Simulation summary

With PBEsol, we obtain for cubic O8SnSr6 (Fm-3m) a bulk modulus of 91 GPa.
Calculations on rhombohedral Al2Cd3Se6 (R3) with PBEsol yield a formation energy of -0.66 eV/atom.
With r2SCAN, we obtain for tetragonal AsCdCs (P4/nmm) a hole mass (harmonic mean over directions) of 0.464 m_e.
Calculations on ScZrZnCd (I4/mmm) with PBEsol yield a formation energy of -0.24 eV/atom.
With PBEsol, we obtain for Ba2Zn4Bi3P (C222) (remark: without LO-TO splitting) a highest zone-center phonon frequency of 209 cm-1.
With B1WC, we obtain for Mg2CdZnSe4 (P3m1) a computed band gap of 2.24 eV.
Calculations on Mg2AlGa3O8 (R-3m) (+3% shear strain between [11-20] and [1-100]) with PBEsol (remark: without LO-TO splitting) yield a highest zone-center phonon frequency of 693 cm-1.
With rVV10, we obtain for monoclinic S4VZr (P2/m) a density of states within about 0.4 eV of the Fermi level of 0.529 states/eV per atom, a spin polarisation near the Fermi level of 78.45 %, a highest zone-centre vibration of the computed cell of 334.1 cm⁻¹ and a largest spin moment on one atom of 1.028 μB.
Calculations on tetragonal AsFGaLa (P4/nmm) with PBEsol yield a computed band gap of 0.00 eV.
With MACE-MPA-0 (machine-learned potential), we obtain for monoclinic Cd2O3Zn (Cc) a shear modulus (Hill average) of 23.41 GPa, a Young's modulus (Hill average) of 65.29 GPa, a Poisson's ratio (Hill average) of 0.394, a longitudinal speed of sound in a polycrystal of 4.678 km/s, a transverse speed of sound in a polycrystal of 1.954 km/s and an elastic Debye temperature of 265.3 K.
With PBEsol, we obtain for monoclinic Hg2S3TeZn2 (Cm) a bulk modulus of 60 GPa.
Calculations on trigonal MnNiPdSe6 (P312) with LDA (remark: not the ground state) yield a density of states within about 0.2 eV of the Fermi level of 0.436 states/eV per atom, a spin polarisation near the Fermi level of -4.33 % and a largest spin moment on one atom of 2.766 μB.
Calculations on KSnFI2 (P21/m) (+1.5% biaxial strain in the (001) plane) with G0W0+BSE yield a refractive index at 589 nm with excitons of 2.377.
Calculations on orthorhombic PtSi (+1.5% biaxial strain in the (100) plane) with PBEsol (remark: without LO-TO splitting) yield a highest zone-center phonon frequency of 401 cm-1.
Calculations on tetragonal AgTa (P4/mmm) with PBEsol yield a resistivity times mean free path, ρλ (in the basal plane) of 4.872 10⁻¹⁶ Ω m² and a resistivity times mean free path, ρλ (along c) of 11.45 10⁻¹⁶ Ω m².
Calculations on AlB2-type B2Sc with PET-OMAD-S (machine-learned potential) yield a bulk modulus of 178 GPa. Measurements on it find a bulk modulus of 196 GPa (powder, high-pressure X-ray diffraction).
Calculations on HfW2VC4 (P4/mmm) with PET-MAD-S 1.6 (machine-learned potential) yield a lowest optical phonon at the zone centre (negative if imaginary) of -150.6 cm⁻¹.
With PBEsol, we obtain for orthorhombic HfMoN2 (Pnnm) a formation energy of -1.07 eV/atom.
Calculations on monoclinic AgAuFr2S2 (C2/m) with r²SCAN+D3(BJ) yield a volume of 34.2 Å³/atom.
Calculations on tetragonal SeSn (I4/mmm) (at 2 GPa) with LDA yield a density of states within about 0.2 eV of the Fermi level of 0.185 states/eV per atom and a mean Fermi velocity of 5.153 10⁵ m/s.
With LDA, we obtain for Na2PbHgCl6 (R3) (+1.5% uniaxial strain along [1-100]) an energy relative to the unstrained cell of 0.265 meV/atom and a uniaxial stress, positive in tension of 0.229 GPa.
With r2SCAN, we obtain for cubic AlIn3Pd2 (Pn-3m) a density of 7.774 g/cm³, a mean distance to the nearest neighbour of 2.726 Å, a lattice constant a of 6.296 Å, a mean distance from Al to its 4 nearest neighbours of 2.726 Å and a mean distance from In to its 4 nearest neighbours of 2.726 Å.
Calculations on MgPtCuGa (F-43m) with SG4 yield a lowest optical phonon at the zone centre (negative if imaginary) of 97.83 cm⁻¹.
With MACE-MPA-0 (machine-learned potential), we obtain for tetragonal CaCo2SbSi (I4mm) (-2.4% biaxial strain in the (001) plane) a lowest optical phonon at the zone centre (negative if imaginary) of 138.9 cm⁻¹.